Simulation summary

Within DFT (r2SCAN), Ni4SiGe3 (space group Pm) (-1% biaxial strain in the (001) plane) is found to have an atomic volume of 12.8 Å3/atom.
TiW₂NbSi₄ (space group Pmm2) was studied in BLYP (remark: doubtful: it relaxed to a cell whose proportions differ from the given one's by over 8%), where its N(E) within ~0.2 eV of E_F equals 0.567 states/eV per atom.
Within DFT (PBE), LiZn3B (space group P6/mmm) (at 9 GPa) is found to have a lattice parameter a of 5.064 Å, a c of 5.627 Å, a density ρ of 5.686 g/cm³, an avg. NN distance r_NN of 2.281 Å, a distance from lithium to the closest atom in its first coordination shell of 2.813 Å and a longest Li–X distance (X = first-shell neighbor) of 2.981 Å.
Hf3As4 (space group I-43d) was studied in DFT (r2SCAN), where its atomic volume equals 19.0 Å3/atom.
Within hybrid DFT (HSE06), ordered GeS₀.₂₅Se₀.₇₅ (space group Pm) is found to have a calculated band gap E_g of 1.32 eV. When GeS0.25Se0.75 (alloy, Pnma) is measured, the band gap is 1.27 eV (nanostructure, diffuse reflectance).
HfWMo₂N₄ (space group P2/m) was studied in DFT (PBE), where its elastic Debye temperature θ_D equals 613.0 K.
HgS (space group P63mc) was studied in PBEsol+D3 (remark: without LO-TO splitting), where its highest optical phonon frequency at Γ equals 308 cm⁻¹. Experiment gives HgS (P3121) a highest zone-centre phonon of 342 cm⁻¹ (Raman and infrared spectroscopy).
thortveitite-type In₂Ge₂O₇ (-2% uniaxial strain along [010]) was studied in DFT (PBEsol), where its electron effective mass equals 0.24 m₀.
NaLiNb₂O₆ (space group R3) (-2% biaxial strain in the (0001) plane) was studied in DFT (PBE), where its electron effective mass equals 1.25 m₀.
Within SevenNet-0+D3(BJ) (machine-learned potential), Be₅ZnO₆ (space group Cm) (+2% biaxial strain in the (001) plane) is found to have an E_strained − E_unstrained of 7.770 meV per atom and a mean in-plane stress σ_∥ (positive = tensile) of 7.892 GPa.
Within LDA (VWN), TaGe₂ (space group I4/mmm) (+2% uniaxial strain along [100]) is found to have a N(E) within ~0.2 eV of E_F of 0.272 states/eV per atom and a ⟨v_F⟩ of 7.871 10⁵ m/s.
An atomically thin sheet of IrNbS₄ was studied in DFT (PBE), where its avg. NN distance r_NN equals 2.422 Å, its thickness t measured between outermost atomic centres equals 3.068 Å, its lattice parameter a equals 3.455 Å, its cell parameter along the b axis equals 5.418 Å and its average Ir-site bond length (6 nearest neighbors) equals 2.420 Å.